DFT results

Formula	Space group	System	Theory	Remark	Result	measured
FeSe	-	sheet, -2% uniaxial strain along a shortest lattice vector	PBE	doubtful	mean NN distance 2.301 angstrom; thickness excluding van der Waals radii 2.817 angstrom; d_min(Se–first shell) 2.301 angstrom; distance from selenium to the furthest atom in its first coordination sphere 2.318 angstrom; lateral strain ε_lat (in-plane) 0.824 %	-
tetragonal V2CN	P4/mmm	-1.6% biaxial strain in the (110) plane	PBEsol	-	density of states within about 0.2 eV of the Fermi energy 0.638 states/eV per atom; mean Fermi velocity ⟨v_F⟩ 4.667 10⁵ m/s	-
hexagonal CsAlSiO4	P6_3	-	SevenNet-l3i5 (machine-learned potential)	-	Hill shear modulus 43.95 GPa; Hill-averaged Young's modulus 108.2 GPa; stiffness matrix element C11 110.5 GPa; stiffness matrix element C12 33.12 GPa; stiffness matrix element C13 37.72 GPa; stiffness matrix element C33 182.2 GPa	-
SnSeTe	-	sheet	LDA	-	density of states within about 0.2 eV of the Fermi energy 0.217 states/eV per atom	-
orthorhombic BiF3	-	-1% biaxial strain in the (001) plane	PBEsol	-	distance from bismuth to the furthest atom in its first coordination sphere 2.493 angstrom; strain perpendicular to the (001) plane 1.478 %	-
h-BN	P6_3/mmc	+0.8% uniaxial strain along [1-100]	r²SCAN	doubtful	reciprocal of the direction-averaged inverse hole effective mass 0.984 m_e	-
cubic perovskite SrZrO3	-	+2% biaxial strain in the (111) plane	MACE-MPA-0 (machine-learned potential)	-	volume per atom 15.1 Å3/atom	unstrained SrZrO3 (Pnma): volume 13.79 Å³/atom (diffraction)
FeTe	Cmme	-	rev-vdW-DF2	-	distance from tellurium to the furthest atom in its first coordination sphere 2.532 angstrom	-
monoclinic CoNi2B3	C2/m	at 1.5 GPa	PBEsol	-	density of states within about 0.4 eV of the Fermi energy 0.369 states/eV per atom	-
CuRh2N2Cl2	R3m	-	PET-OMAD-S (machine-learned potential)	-	bulk elastic modulus 120 GPa	-
Sc2IrCoO6	P4mm	-	rev-vdW-DF2	-	density of states within about 0.2 eV of the Fermi energy 0.372 states/eV per atom; spin polarization ratio near the Fermi energy 6.74 %; largest local magnetic moment (spin contribution) 0.365 μB	-
cubic PtGe	F-43m	at 4 GPa	PBEsol	-	volume per atom 20.7 Å3/atom	PtGe (Pnma) at ambient pressure: volume 16.14 Å³/atom (diffraction)